Task: estimate the DFT (PBEsol) result for Au2ZrAl (space group P4/mmm).
Answer: E_f -0.54 eV atom⁻¹

Q: What does DFT (PBEsol) give for AlPO3Se (space group P1, no. 1)?
A: The E_f is -2.02 eV atom⁻¹.

Task: estimate the PET-MAD-S 1.6 (machine-learned potential) result for Cd2Be2SSe3 (space group Amm2, no. 38).
Answer: E_f -0.82 eV atom⁻¹

Task: estimate the PET-MAD-S 1.6 (machine-learned potential) result for InGa3N2As2 (space group R3m).
Answer: E_f -0.03 eV atom⁻¹

Q: What does DFT (PBEsol) give for Be3ZnSe4 (space group P-43m, no. 215)?
A: The E_f is -0.75 eV atom⁻¹.

Q: What does optB88-vdW give for WIrTiAl (space group F-43m, no. 216)?
A: The E_f is -0.26 eV atom⁻¹.

Task: estimate the rev-vdW-DF2 result for BiSeI (space group C2/m).
Answer: E_f -0.59 eV atom⁻¹
In experiments on BiSeI (Pnma), the formation enthalpy is -27.2 kcal/mol (vapour pressure measurement).

Task: estimate the r2SCAN+D3(BJ) result for ScB3N4 (space group P-4m2, no. 115).
Answer: E_f -0.99 eV atom⁻¹

Task: estimate the DFT (r2SCAN) result for Ti3Mo3IrAl (space group R3, no. 146).
Answer: E_f -0.43 eV atom⁻¹

Q: What does RPA@r2SCAN give for CdCN2 (space group R-3m) (remark: doubtful: it includes the strain energy of another functional's geometry)?
A: The E_f is 0.11 eV atom⁻¹.

Task: estimate the DFT (PBEsol) result for Ag2La3In (space group P4/mmm, no. 123).
Answer: E_f -0.33 eV atom⁻¹

Task: estimate the hybrid DFT (HSE06) result for In2GaAlN4 (space group R3m, no. 160).
Answer: E_f -0.37 eV atom⁻¹

Task: estimate the AM05 result for CsRbBi2S4 (space group C2, no. 5).
Answer: E_f -0.84 eV atom⁻¹

Q: What does DFT (r2SCAN) give for AlPS2Se2 (space group P1, no. 1)?
A: The E_f is -0.59 eV atom⁻¹.

Task: estimate the hybrid DFT (HSE06) result for Pd6Cu2AgZn3 (space group P-1, no. 2).
Answer: E_f -0.36 eV atom⁻¹

Task: estimate the hybrid DFT (HSE06) result for KCaI3 (space group Cmcm, no. 63).
Answer: E_f -1.81 eV atom⁻¹

Q: What does DFT (PBEsol) give for In3AlSbAs3 (space group Cm, no. 8)?
A: The E_f is -0.20 eV atom⁻¹.

Task: estimate the DFT (LDA) result for AgRhPdZn (space group F-43m, no. 216).
Answer: E_f -0.08 eV atom⁻¹

Task: estimate the r2SCAN+rVV10+SOC result for CaPdAl6 (space group P4/mmm, no. 123).
Answer: E_f -0.40 eV atom⁻¹

Q: What does DFT (PBEsol) give for Mg3CdSe4 (space group R-3m, no. 166)?
A: The E_f is -1.05 eV atom⁻¹.

Task: estimate the DFT (r2SCAN) result for Ra2LuBiO6 (space group Fm-3m).
Answer: E_f -2.62 eV atom⁻¹

Task: estimate the DFT (r2SCAN) result for LiTiRhSi (space group F-43m, no. 216).
Answer: E_f -0.85 eV atom⁻¹

Task: estimate the r2SCAN+D3(BJ) result for BiSb3P4S4 (space group P1, no. 1).
Answer: E_f -0.10 eV atom⁻¹

Q: What does SevenNet-0 (machine-learned potential) give for Sr4As (space group Pm-3m)?
A: The E_f is -0.58 eV atom⁻¹.

Task: estimate the r2SCAN+rVV10 result for Mo4STe7 (space group P3m1, no. 156).
Answer: E_f -0.37 eV atom⁻¹

Q: What does DFT (PBEsol) give for Al2BN2P (space group Imm2, no. 44)?
A: The E_f is -0.90 eV atom⁻¹.

Task: estimate the MS-B86bl result for SrTiO3 (space group R-3, no. 148).
Answer: E_f -2.98 eV atom⁻¹
Measurements on SrTiO3 (perovskite, Pm-3m) find a formation enthalpy of -1653 kJ/mol, or -3.427 eV/atom (galvanic cell measurements).

Q: What does MACE-MPA-0 (machine-learned potential) give for InScCu4 (space group F-43m, no. 216)?
A: The E_f is -0.26 eV atom⁻¹.

Q: What does r2SCAN+rVV10 give for CsNaCrCl6 (space group P312, no. 149)?
A: The E_f is -1.64 eV atom⁻¹.

Q: What does DFT (PBEsol) give for LaRhGe (space group P4/nmm)?
A: The E_f is -0.89 eV atom⁻¹.

Q: What does DFT (LDA) give for Hf4RhAg (space group P4/mmm)?
A: The E_f is -0.38 eV atom⁻¹.

Task: estimate the LAK result for YV2Sn2 (space group I4/mmm, no. 139) (remark: doubtful: it includes the strain energy of another functional's geometry).
Answer: E_f -0.11 eV atom⁻¹